DFT results

1. HfZr2S2Se4 (space group P3m1), at 1.5 GPa: HISS calculated minimum direct band gap 2.045 eV
2. beta-SrCN2, P = 6 GPa: PBEsol calculated minimum direct band gap 4.114 eV
3. trigonal BaMg2P2 (space group P-3m1): DD-PBE0 calculated minimum direct band gap 2.424 eV
4. hexagonal LiZnP (space group P6_3mc): DD-r2SCANH calculated minimum direct band gap 2.104 eV
5. tetragonal AgMn2InTe4 (space group I-42m), under biaxial strain of -0.75% in the (001) plane: HSE06 calculated minimum direct band gap 2.079 eV, highest spin moment of any atom 4.602 μ_B, strain energy per atom 0.440 meV/atom, mean biaxial stress (tension positive) -0.291 GPa
6. tetragonal Bi3S3O2 (space group I4/mmm), +3% [100] uniaxial strain, lateral dimensions fixed: rMS-RPBEl calculated minimum direct band gap 0.345 eV
7. monoclinic Mg2ZnS3 (space group Cc): HSE06 calculated minimum direct band gap 4.069 eV
8. γ-Ge3N4 (space group Fd-3m), at 10 GPa: TM calculated minimum direct band gap 2.444 eV
9. tetragonal ordered In0.8Al0.2As (space group I-4), in the unit cell of In4AlP5: evGW0@r2SCAN calculated minimum direct band gap 1.533 eV
10. cubic InNbF6 (space group Fm-3m): DD-r2SCANH calculated minimum direct band gap 6.688 eV
11. monoclinic Ba4Y3LuO10 (space group Cm), under biaxial strain of -2% in the (010) plane: HSE06 calculated minimum direct band gap 4.040 eV
12. Y2ScInN4 (space group Cmmm), -3% uniaxial strain along [010]: HSE06 calculated minimum direct band gap 1.794 eV, strain energy per atom 10.42 meV/atom, tension-positive uniaxial stress -8.554 GPa
13. rhombohedral LiCdSeI (space group R3m): GW (G₀W₀@PBE) calculated minimum direct band gap 2.463 eV
14. LaTaO4 (space group Cmc21), -2.4% biaxial strain in the (010) plane: HSE06 calculated minimum direct band gap 5.272 eV
15. rhombohedral AuBr3 (space group R-3m): HSE06 (remark: doubtful) calculated minimum direct band gap 0.275 eV
16. tetragonal Ag2CdO4 (space group I4_1/a): HLE17 calculated minimum direct band gap 0.901 eV
17. hexagonal Ba2Zn2Sb2O (space group P6_3/mmc): HSE12s calculated minimum direct band gap 1.392 eV
18. rhombohedral ordered Ga0.5Al0.5BN2 (space group R3m), under biaxial strain of +1% in the (0001) plane: HSE06 calculated minimum direct band gap 5.048 eV
19. tetragonal ordered Cd0.5Zn0.5SnSb2 (space group I-4), P = 4.5 GPa: r2SCAN0 calculated minimum direct band gap 1.522 eV
20. skippenite (Bi2Se2Te), under biaxial strain of -0.75% in the (0001) plane: HSE06+D3(BJ) calculated minimum direct band gap 1.061 eV, strain energy per atom 0.879 meV/atom, mean biaxial stress (tension positive) -0.657 GPa [measured: unstrained Bi2Se2Te (alloy, R-3m): band gap = 0.25 eV (ARPES at 10-80 K)]
21. Mo4Se5Te3 (space group P3m1): HSEsol calculated minimum direct band gap 0.780 eV
22. FeTeSe (space group Pmn21): HSE06 calculated minimum direct band gap 1.534 eV
23. monoclinic KHS (space group P2_1/m): PBEsol+D3 calculated minimum direct band gap 3.285 eV
24. orthorhombic ordered Ga0.8Al0.2P0.8Sb0.2 (space group Imm2), (001) plane strained biaxially by -3%, remaining dimensions unchanged: HSE06 calculated minimum direct band gap 1.244 eV, strain energy per atom 24.03 meV/atom, mean biaxial stress (tension positive) -6.242 GPa